When Cu2H2OS [Pm] is calculated with optB88-vdW (remark: doubtful: it relaxed to a cell whose proportions differ from the given one's by over 8%), the volume is 11.3 Å³/atom.

We ran SevenNet-0+D3(BJ) (machine-learned potential) on β-cristobalite SiO2 [I-42d] (+0.5% biaxial strain in the (001) plane) and found that its volume is 14.9 Å³/atom. In the lab, unstrained SiO2 (P3121) shows a volume of 12.62 Å³/atom (diffraction).

We ran SevenNet-l3i5 (machine-learned potential) on CrN [P63/mmc] and found that its volume is 8.0 Å³/atom. Experiment gives CrN (Fm-3m) a volume of 8.92 Å³/atom (diffraction).

When GaScO3 [Cm] (+5.4% shear strain between [001] and [010]) is calculated with rev-vdW-DF2, the calculated band gap is 2.86 eV.

We ran PBE on Ti2N2O [Cmc2_1] and found that its mean electron mass is 0.94 m_e.

When rutile (titanium dioxide) (at a pressure of 4.5 GPa) is calculated with MACE-MPA-0 (machine-learned potential), the enthalpy relative to the Fd-3m structure is -402.4 meV/atom.

We ran PBEsol on 2H-zinc sulphide (ε_[11-20] = -1.2%, uniaxial) and found that its calculated band gap is 2.12 eV. Measurements on unstrained ZnS (2H, P63mc) find a band gap of 3.91 eV (2 K, gap at Gamma).

When SnAu [P63/mmc] is calculated with WC, the volume is 27.0 Å³/atom.

We ran LDA on γ-titanium aluminide ((100) plane strained biaxially by +2.4%) and found that its volume is 15.7 Å³/atom.

We ran PBE on karrooite (magnesium dititanate) and found that its volume is 11.7 Å³/atom. Experiment gives it a volume of 11.37 Å³/atom (diffraction).

When HgZn5S3Se3 [P3m1] is calculated with Stillinger-Weber (force field), the volume is 22.3 Å³/atom.

When the terbium iron boride TbFe4B4 [P4_2/n] is calculated with PBE, the lattice constant a is 6.954 Å and the lattice constant c is 3.813 Å.

When MnFeNi2 [P4mm] is calculated with PBE, the density of states within about 0.2 eV of the Fermi level is 1.376 states/eV per atom, the mean Fermi velocity is 2.053 10⁵ m/s, the spin polarisation near the Fermi level is 28.82 % and the largest spin moment on one atom is 2.261 μB.

We ran PBE on Cu2O (copper(I) oxide) [Pn-3m] ((001) plane strained biaxially by +4.5%, remaining dimensions unchanged) (remark: without LO-TO splitting) and found that its top optical phonon is 524 cm-1. In experiments on unstrained Cu2O (cuprite, Pn-3m), the highest zone-centre phonon is 605 cm⁻¹ (single crystal, infrared reflectance with Kramers-Kronig transformation).

When TiSi2 [Fm-3m] is calculated with PW91 (remark: doubtful: it includes the strain energy of another functional's geometry), the energy relative to the Fddd structure is 684.0 meV/atom.

We ran PBE on Sn3SiS8 [Immm] and found that its calculated band gap is 0.00 eV.

When PtCoOSe [R3m] (ε_[11-20] = +3%, uniaxial) is calculated with PBE, the mean Fermi velocity is 3.095 10⁵ m/s, the energy relative to the unstrained cell is 4.069 meV/atom and the uniaxial stress, positive in tension is 3.095 GPa.

We ran PET-OMat-S (machine-learned potential) on GaB2N2P [P3m1] (at a pressure of 15 GPa) (remark: without LO-TO splitting) and found that its top optical phonon is 1131 cm-1.

When Sc2PI3 [P4/mmm] is calculated with PBE, the density is 4.576 g/cm³, the mean distance to the nearest neighbour is 2.834 Å, the lattice constant a is 5.621 Å, the lattice constant c is 5.762 Å and the mean distance from the I site to its first shell of neighbours is 2.846 Å.

We ran PBE on intermetallic LaPd2 [P6/mmm] and found that its volume is 22.8 Å³/atom.

We ran PW91 on HfZr3O8 [P-4m2] (+0.8% biaxial strain in the (001) plane) (remark: doubtful) and found that its hole mass (harmonic mean over directions) is 1.473 m_e.

We ran PBEsol on GeSi2 [P3m1] and found that its calculated smallest direct gap is 1.071 eV.

We ran LDA on the lead ruthenium tantalum oxide Pb2RuTaO6 [P4/mmm] (ε_[001] = +1%, uniaxial) and found that its net moment is 0.08 μB/atom.

When hafnium lead carbide MAX phase (with the lattice vectors of Hf2InC) is calculated with PBE, the calculated band gap is 0.00 eV.

We ran PBEsol on InGa3N4 [P3m1] and found that its hole mass (harmonic mean over directions) is 0.382 m_e.

We ran RPBE on Ga [Cmce] (-3.6% biaxial strain in the (001) plane) and found that its volume is 20.7 Å³/atom. Measurements on unstrained Ga (Cmce) find a volume of 19.59 Å³/atom (diffraction).

When ZrGeSi2O8 [P3] (at a pressure of 2 GPa) is calculated with PBE, the calculated band gap is 4.44 eV.

When intermetallic Ho6Mn6CoAl16 [Fm-3m] is calculated with PBE, the volume is 17.2 Å³/atom.

We ran PBE on ZnF2 [Fm-3m] (at 2.5 GPa) and found that its calculated smallest direct gap is 4.337 eV. Experimentally, ZnF2 (P42/mnm) at ambient pressure has a band gap of 7.0 eV.

When the lead tin phosphide PbSnP2 [P-6m2] is calculated with WC, the calculated band gap is 0.00 eV.

We ran PW91 on the indium lithium oxide InLiO [P4/mmm] and found that its volume is 14.0 Å³/atom.

We ran LDA on the hafnium titanium chromium nitride Hf2TiCrN4 [P2/m] ((100) plane strained biaxially by +3%) and found that its density of states within about 0.2 eV of the Fermi level is 0.437 states/eV per atom, its spin polarisation near the Fermi level is -14.72 % and its largest spin moment on one atom is 1.315 μB.